compound, symmetry, system, method, remark, result, observed
Sb2Te3, I41md, -, DFT (r2SCAN), doubtful: it relaxed to a cell whose proportions differ from the given one's by over 8%, volume 40.7 Å³/atom, Sb2Te3 (R-3m): volume 31.24 Å³/atom (diffraction)
Al₃Sb₂Se, Immm, -, SG4, -, calculated band gap 0.00 eV, -
Ta2WAl, P4/mmm, -, optPBE-vdW, -, elastic constant C13 143.5 GPa; elastic constant C33 297.8 GPa; elastic constant C44 101.6 GPa; Poisson's ratio (Hill average) 0.313; longitudinal speed of sound in a polycrystal 4.674 km/s; transverse speed of sound in a polycrystal 2.437 km/s, -
Os₂PuGe₂, I4/mmm, -, DFT (PBEsol), -, net magnetic moment 1.02 μB/atom, -
PuGe₂, C2/c, -, DFT (PBEsol), doubtful: the cell's symmetry or starting geometry may have kept it from a lower structure, density of states within about 0.4 eV of the Fermi level 2.082 states/eV per atom, -
β-USi2, P6/mmm, +2% biaxial strain in the (10-10) plane, PET-OMat-S (machine-learned potential), -, volume 18.2 Å³/atom, unstrained USi2 (P6/mmm): volume 20.08 Å³/atom (diffraction)
SnMg₂SiN₄, I4̄, "biaxial ε_∥ = -4.5%, (001) plane", DFT (PBEsol), -, volume 11.8 Å³/atom, -
Bi₅SbS₄Te₅, P3m1, -, rev-vdW-DF2, -, calculated band gap 0.15 eV, -
Ba3CaRh2O8, P-3m1, -, hybrid DFT (HSE06), doubtful: it includes the strain energy of another functional's geometry, formation energy -1.83 eV/atom, -
Ta₂Mg₄O₉, P3̄, -, DFT (PBEsol), -, calculated smallest direct gap 0.709 eV, -
Al₅Ni₃PtIr, P4mm, -, SevenNet-l3i5 (machine-learned potential), -, lowest optical phonon at the zone centre (negative if imaginary) 29.79 cm⁻¹, -
Hf₅C₃P₂, R3̄m, -, hybrid DFT (HSE06), -, volume 14.6 Å³/atom, -
Lu₃CaSe₄, Cmmm, -, hybrid DFT (HSE06), -, formation energy -1.83 eV/atom, -
Ag₂SrSeTe, P3m1, "biaxial ε_∥ = -1.5%, (101̄0) plane", DFT (PBEsol), -, "energy relative to the unstrained cell 2.739 meV/atom; mean in-plane stress, positive in tension -1.126 GPa", -
orthorhombic CuSrO₂, -, "+2% strain along [010], no Poisson relaxation", MACE-MPA-0 (machine-learned potential), -, "energy relative to the unstrained cell 2.684 meV/atom; uniaxial stress, positive in tension 3.062 GPa", -
TiW2, P63/mmc, -, EAM (force field), -, volume 18.2 Å³/atom, -
Al₅InAs₃P₃, P3m1, under an applied pressure of 6 GPa, r2SCAN50, -, calculated smallest direct gap 4.703 eV, -
ZnMg₃CsNAs₂, Pmm2, -, PET-OMat-S (machine-learned potential), -, formation energy -0.39 eV/atom, -
W₇Si, Fmmm, -, MACE-MPA-0 (machine-learned potential), -, formation energy 0.10 eV/atom, -
SbScSeTe₂, R3m, same cell size and shape as SbGaSeTe₂, r2SCAN+D3(BJ), -, mean distance to the nearest neighbour 2.859 Å; mean distance from the Sc site to its 6 nearest neighbours 2.829 Å, -
Ga₂InSb₃As₆, P3m1, -, HSE06+D3(BJ), doubtful: it includes the strain energy of another functional's geometry, formation energy 0.05 eV/atom, -
CuRbGeF₆, P312, -, BEEF-vdW, -, mean electron effective mass 0.69 m_e, -
CdRb₄As₂, R3̄m, same cell size and shape as K₄CdAs₂, PET-OMAD-S+D3(BJ) (machine-learned potential), -, elastic constant C44 4.21 GPa; Poisson's ratio (Hill average) 0.383; longitudinal speed of sound in a polycrystal 2.916 km/s; transverse speed of sound in a polycrystal 1.270 km/s; elastic Debye temperature 130.6 K, -
Hf7Ru, I4/mmm, -, TASK, -, density of states within about 0.2 eV of the Fermi level 1.251 states/eV per atom, -
AlInScAg, Pmmm, -0.75% [010] uniaxial strain, DFT (r2SCAN), -, lattice constant a 4.218 Å; lattice constant b 4.261 Å; lattice constant c 4.294 Å; density 6.339 g/cm³; mean distance to the nearest neighbour 2.998 Å; shortest distance from Ag to its first shell of neighbours 2.998 Å, -
Mn₃CdSe₂Te₂, R3m, under an applied pressure of 2 GPa, vdW-DF-C09, not the ground state, net magnetic moment 1.87 μB/atom, -
BiS₂ (bismuth disulfide), C2/m, +0.8% [001] uniaxial strain, rev-vdW-DF2, -, mean electron effective mass 0.38 m_e, -
Ti₃Y₄O₁₂, R3̄, -, MACE-MPA-0 (machine-learned potential), -, volume 11.6 Å³/atom, -
CrVNb₃N₅, R3m, -, DFT (PBEsol), -, calculated band gap 0.00 eV, -
SnTaMo₂S₈, Amm2, -, r2SCAN+D3(BJ), -, density of states within about 0.4 eV of the Fermi level 0.367 states/eV per atom, -
CoAgCuCa₂O₂S₂, I4̄m2, -, OFR2, -, density of states within about 0.2 eV of the Fermi level 0.395 states/eV per atom; spin polarisation near the Fermi level -82.85 %; largest spin moment on one atom 1.266 μB, -
Sc₂Pb₂S₃Po₂, P3̄m1, -, rVV10, -, shear modulus (Hill average) 10.24 GPa; Young's modulus (Hill average) 28.15 GPa; elastic constant C11 63.15 GPa; elastic constant C12 36.56 GPa; elastic constant C13 24.71 GPa; elastic constant C33 47.78 GPa, -